{"formula": "Li4Bi2O", "sg": "Cmmm", "xc": "vdW-DF3-opt2", "volume [Å³ per atom]": 17.1}
{"formula": "HfS (hafnium monosulfide)", "sg": "I41md", "xc": "r2SCAN", "volume [Å³ per atom]": 17.1}
{"formula": "BaBAsO5", "sg": "P3121", "lab value": "BaBAsO5 (P31): volume 13.54 Å³/atom (diffraction)", "xc": "r2SCAN", "volume [Å³ per atom]": 13.8}
{"formula": "MgTi2Ta2O10", "sg": "P42/mnm", "xc": "HSE06", "volume [Å³ per atom]": 10.9}
{"formula": "LaSiAsO6", "sg": "P-6c2", "xc": "r2SCAN", "volume [Å³ per atom]": 11.6}
{"formula": "VFe9Co2Si4", "sg": "R-3m", "xc": "r2SCAN", "volume [Å³ per atom]": 10.9}
{"formula": "CaGe2O5", "sg": "Pbam", "lab value": "CaGe2O5 (P1): volume 11.28 Å³/atom (diffraction)", "xc": "HSE06", "volume [Å³ per atom]": 10.9}
{"formula": "NbIrGe", "sg": "Pnma", "lab value": "volume 15.52 Å³/atom (diffraction)", "xc": "r²SCAN+rVV10", "volume [Å³ per atom]": 15.5}